Calculated properties

Q: What does DFT-r2SCAN give for the CoSi₁₅N₃₂ (123̄2) surface [R3̄] (remark: may be polar)?
A: The surface energy is 3.11 J/m².

Task: estimate the DFT-r2SCAN result for Zr6PdPb2 [P-62m].
Answer: net moment 0.00 μB per atom

Task: estimate the DFT-HSE06 result for CdZn3O4 [Pmn21].
Answer: calculated least direct gap 1.99 eV
In the lab, CdZn3O4 (alloy, P63mc) shows a band gap of 2.46 eV (film, near-band-edge luminescence).

Task: estimate the DFT-r2SCAN result for TlAg₇Cr₈Zr₈S₃₂ [Fmm2].
Answer: largest atomic moment 2.79 μB, magnetisation 0.00 T and lead of parallel spins over the best other order -5 meV per magnetic atom